First-principles data

formula	space group	system	measured	functional	remark	result
YSc2AlN4	#160	-	-	WC	doubtful: the gap is so narrow that the bands may be crossed or inverted	calculated min. direct gap 1.244 eV
Ca3Al2O6 (tricalcium aluminate)	#139	external pressure of 6 GPa	-	GW (G₀W₀@r2SCAN)	-	calculated min. direct gap 4.960 eV
RbScO2	#122	constrained to the RbAlO2 lattice	-	GW (G₀W₀@HSE06)	-	calculated min. direct gap 6.616 eV
SnSSe	I41md	+1.5% uniaxial strain along [110]	-	HSE06	-	calculated min. direct gap 1.472 eV
TeS2 (tellurium disulfide)	#5	(100) plane strained biaxially by +3.6%, remaining dimensions unchanged	-	evGW0@PBEsol	-	calculated min. direct gap 1.843 eV
Ca2CdSe3	#71	-	-	HISS	-	calculated min. direct gap 1.454 eV
LiSiNO	Pmmn	-	-	GW (G₀W₀@HSE06)	-	calculated min. direct gap 6.531 eV
Cu2GaBS4	#82	ε_[100] = +1.5%, uniaxial	-	LC-ωPBE	-	calculated min. direct gap 7.754 eV; total energy per atom referenced to zero strain 1.111 meV/atom; uniaxial stress (tension positive) 1.506 GPa
MgZn3S2Se2	#160	-	-	HSE06	-	calculated min. direct gap 2.575 eV
RbAuSe	#63	constrained to the CsAuSe lattice	-	LDA	-	calculated min. direct gap 1.847 eV
SrNbNO2	#108	ε_[110] = -0.5%, uniaxial	unstrained SrNbNO2 (alloy, I4/mcm): band gap = 1.9 eV (optical absorption edge)	r2SCAN0	-	calculated min. direct gap 4.019 eV; total energy per atom referenced to zero strain 0.275 meV/atom; uniaxial stress (tension positive) -1.316 GPa
Rb2TlI3	#71	(001)-plane biaxial strain: +0.75%	-	r2SCAN	-	calculated min. direct gap 3.826 eV
Al3PSb2	#25	-	-	CAM-B3LYP	-	calculated min. direct gap 3.737 eV
Ba3Al4O9	#166	-	-	HSE06	-	calculated min. direct gap 5.713 eV
In2Al2P3As	#160	+2% axial strain along [0001] at fixed cross-section	-	rev-vdW-DF2	-	calculated min. direct gap 0.681 eV
HgPbSe2	#115	-	-	M11	-	calculated min. direct gap 5.156 eV